Simulation summary

| Formula | Symmetry | System | Theory | Volume [Å³ per atom] | lab value |
|---|---|---|---|---|---|
| iridium monosilicide | No. 221 | - | PW91 | 13.7 | IrSi (Pnma): volume 13.99 Å³/atom (diffraction) |
| Mg2Hg2STe3 | No. 25 | - | PET-OMat-S (machine-learned potential) | 32.7 | - |
| TiTaWVC2 | No. 6 | +2.25% uniaxial strain along [100] | DFT (PBE) | 12.8 | - |
| GeSi7 | No. 215 | +2% uniaxial strain along [111] | GFN1-xTB (tight binding) | 22.5 | - |
| HfSn2GeO8 | Cm | - | AM05 | 13.4 | - |
| Pb3HfZr2Se9 (lead hafnium zirconium selenide) | No. 156 | at 2 GPa | DFT (PBEsol) | 28.0 | - |
| Sc2GeSiO7 | No. 8 | - | PET-MAD-S 1.6 (machine-learned potential) | 12.0 | - |
| VWN2 (vanadium tungsten nitride) | No. 38 | +3% uniaxial strain along [001] | PET-MAD-S 1.6 (machine-learned potential) | 9.5 | - |
| iron diboride | No. 191 | -2.4% uniaxial strain along [0001] | CHGNet 0.3.0 (machine-learned potential) | 7.2 | unstrained FeB2 (P6/mmm): volume 8.12 Å³/atom (diffraction) |
| FePtNi6 intermetallic | No. 123 | -0.75% uniaxial strain along [001] | DFT (PBE) | 11.6 | - |
| V3Mn3Pb2 intermetallic | No. 6 | - | MACE-MPA-0 (machine-learned potential) | 16.1 | - |
| Zn2SSe | No. 156 | +2% biaxial strain in the (11-20) plane | Stillinger-Weber (force field) | 21.8 | - |
| GeSSe | No. 156 | - | r2SCAN+rVV10 | 21.4 | - |
| PtInAl intermetallic | No. 216 | +1.2% biaxial strain in the (001) plane | DFT (PBE) | 20.3 | - |
| α-Sn | Fd-3m | - | MACE-MPA-0 (machine-learned potential) | 35.8 | volume 34.19 Å³/atom (diffraction) |
| zinc-blende ZnS | F-43m | - | BLYP | 21.3 | volume 19.09 Å³/atom (diffraction) |